Computed values

Bi2Te2Se, sheet, +1.6% biaxial strain in its plane by PET-MAD-S 1.6 (machine-learned potential) (remark: without LO-TO splitting) => ω_max(Γ) 162 cm^-1
Ni5Pt3Si8 in Cm by PET-OMat-S (machine-learned potential) (remark: without LO-TO splitting) => ω_max(Γ) 406 cm^-1
SnMgN2 in P3m1 by DFT-PBEsol (remark: without LO-TO splitting) => ω_max(Γ) 662 cm^-1
ZnO in F-43m by DFT-PBE (remark: without LO-TO splitting) => ω_max(Γ) 356 cm^-1; vs measured: ZnO (P63mc): highest zone-centre phonon = 552 cm⁻¹ (the silent B1 mode, at 10 K, by inelastic neutron scattering, on a single crystal)
Mn2YNaO6 in P-6m2 by SevenNet-l3i5 (machine-learned potential) (remark: without LO-TO splitting) => ω_max(Γ) 686 cm^-1
Ni2Pt3Co in P2/m by EAM (force field) (remark: without LO-TO splitting) => ω_max(Γ) 245 cm^-1
L12 Pt3Ti, biaxially strained by +1.2% in the (001) plane by DFT-PBEsol (remark: without LO-TO splitting) => ω_max(Γ) 175 cm^-1
MoSiC2 in P3m1, +2.4% (0001) biaxial strain, out-of-plane dimension fixed by PET-OMat-S (machine-learned potential) (remark: without LO-TO splitting) => ω_max(Γ) 719 cm^-1
HfAl2BaO6 in R32 by MACE-MPA-0 (machine-learned potential) (remark: without LO-TO splitting) => ω_max(Γ) 739 cm^-1
Fe4Co3Ni in P4/mmm by PET-OMat-S (machine-learned potential) (remark: without LO-TO splitting) => ω_max(Γ) 286 cm^-1
half-Heusler PtTiGe in F-43m, ε = +2.4% along [001], all other strain components zero by DFT-PBEsol (remark: without LO-TO splitting) => ω_max(Γ) 239 cm^-1
ordered In0.5Ga0.5S, 2D sheet, in-plane ε_xx = ε_yy = +1% by PET-MAD-S 1.6 (machine-learned potential) (remark: without LO-TO splitting) => ω_max(Γ) 325 cm^-1
4H-SiC, +1.6% strain applied along the [1-100] axis by Vashishta (force field) (remark: without LO-TO splitting) => ω_max(Γ) 1040 cm^-1; vs measured: unstrained SiC (3-layer polytype, F-43m): highest zone-centre phonon = 795 cm⁻¹ (Raman)
CuPtTa2 in P4/mmm by EAM (force field) (remark: doubtful: it relaxed to a cell whose proportions differ from the given one's by over 8%; without LO-TO splitting) => ω_max(Γ) 205 cm^-1
C, 2D sheet, in-plane ε_xx = ε_yy = -0.8% by DFT-PBEsol (remark: without LO-TO splitting) => ω_max(Γ) 1637 cm^-1
Al2LaGe2 in P-3m1, +1.5% (0001) biaxial strain, out-of-plane dimension fixed by DFT-PBE (remark: without LO-TO splitting) => ω_max(Γ) 261 cm^-1